DFT results

r2SCAN predicts that C<sub>2</sub>N<sub>4</sub>Si (#224) has a r2SCAN-calculated ε<sub>inf</sub> of 2.47. r2SCAN predicts that CuPt-ordered InGaP2 (R3m) has a r2SCAN-calculated ε<sub>inf</sub> of 9.71. r2SCAN gives ClKO<sub>3</sub> (#217) a r2SCAN-calculated ε<sub>inf</sub> of 2.17. r2SCAN gives MgSe (I-43m) a r2SCAN-calculated ε<sub>inf</sub> of 3.42. In the lab, MgSe (rock-salt, Fm-3m) shows an electronic permittivity of 5.95. r2SCAN gives Mg<sub>2</sub>N<sub>3</sub>Nb (#37) a r2SCAN-calculated ε<sub>inf</sub> of 5.26. r2SCAN gives alpha-Ag<sub>3</sub>O<sub>4</sub>V a r2SCAN-calculated ε<sub>inf</sub> of 5.71. r2SCAN predicts that B<sub>4</sub>Lu<sub>2</sub>O<sub>9</sub> (#5) has a r2SCAN-calculated ε<sub>inf</sub> of 2.57. r2SCAN gives AlO<sub>4</sub>P (#6) a r2SCAN-calculated ε<sub>inf</sub> of 2.23. Measurements on AlO4P (P3221) find an electronic permittivity of 2.32 (in the basal plane, optical value quoted from Weber's handbook). r2SCAN predicts that InLi<sub>3</sub>P<sub>2</sub> (#122) has a r2SCAN-calculated ε<sub>inf</sub> of 7.50. r2SCAN predicts that GaLaMgTe<sub>4</sub> (#40) has a r2SCAN-calculated ε<sub>inf</sub> of 8.67. r2SCAN gives GeMgO<sub>3</sub> (#194) a r2SCAN-calculated ε<sub>inf</sub> of 3.53. r2SCAN predicts that Li4Si3(BF4)4F12 (I-43m) has a r2SCAN-calculated ε<sub>inf</sub> of 1.66. r2SCAN predicts that CaO<sub>4</sub>Se (#64) has a r2SCAN-calculated ε<sub>inf</sub> of 2.84. r2SCAN gives CuLiSe<sub>4</sub>SnSr (#82) a r2SCAN-calculated ε<sub>inf</sub> of 7.08. r2SCAN gives KS<sub>2</sub>Sb (#15) a r2SCAN-calculated ε<sub>inf</sub> of 5.32. r2SCAN predicts that zinc-blende GaP (#216) has a r2SCAN-calculated ε<sub>inf</sub> of 9.37. As measured, it has an electronic permittivity of 9.04 (zincblende). r2SCAN gives Bi<sub>2</sub>O<sub>3</sub> (#43) a r2SCAN-calculated ε<sub>inf</sub> of 5.41. r2SCAN gives MgS (#216) a r2SCAN-calculated ε<sub>inf</sub> of 3.76. Measurements on MgS (rock salt, Fm-3m) find an electronic permittivity of 5.1. r2SCAN gives AlBO<sub>3</sub> (#33) a r2SCAN-calculated ε<sub>inf</sub> of 2.92. r2SCAN gives CdF<sub>2</sub>Na<sub>2</sub>O (#139) a r2SCAN-calculated ε<sub>inf</sub> of 2.95. r2SCAN predicts that OSr (#129) has a r2SCAN-calculated ε<sub>inf</sub> of 3.82. Experimentally, OSr (rock-salt, Fm-3m) has an electronic permittivity of 3.45. r2SCAN gives CsSbZn (#194) a r2SCAN-calculated ε<sub>inf</sub> of 9.32. r2SCAN gives calcium titanate-type Al<sub>2</sub>MgO<sub>4</sub> a r2SCAN-calculated ε<sub>inf</sub> of 3.09. As measured, Al2MgO4 (Fd-3m) has an electronic permittivity of 2.95 (square of refractive index, labelled sodium D line). r2SCAN gives B<sub>3</sub>Ba<sub>3</sub>ClO<sub>9</sub>Pb<sub>2</sub> (#20) a r2SCAN-calculated ε<sub>inf</sub> of 3.57. r2SCAN predicts that O<sub>3</sub>Te (#70) has a r2SCAN-calculated ε<sub>inf</sub> of 3.36. r2SCAN predicts that Ag<sub>2</sub>GeO<sub>3</sub> (#36) has a r2SCAN-calculated ε<sub>inf</sub> of 5.29. r2SCAN gives Cu<sub>8</sub>F<sub>32</sub>K<sub>5</sub>Tb (#89) a r2SCAN-calculated ε<sub>inf</sub> of 2.34. r2SCAN gives ZnAl2S4 (Fd-3m) a r2SCAN-calculated ε<sub>inf</sub> of 5.80. r2SCAN predicts that Cu<sub>3</sub>O<sub>4</sub>V (#121) has a r2SCAN-calculated ε<sub>inf</sub> of 10.21. r2SCAN gives CaO<sub>3</sub>Pb (#161) a r2SCAN-calculated ε<sub>inf</sub> of 5.49. r2SCAN predicts that Al<sub>4</sub>F<sub>22</sub>H<sub>8</sub>N<sub>2</sub>Rb<sub>3</sub>Ta (#1) has a r2SCAN-calculated ε<sub>inf</sub> of 1.95. r2SCAN gives zircon-type O<sub>4</sub>ScV (#141) a r2SCAN-calculated ε<sub>inf</sub> of 4.66.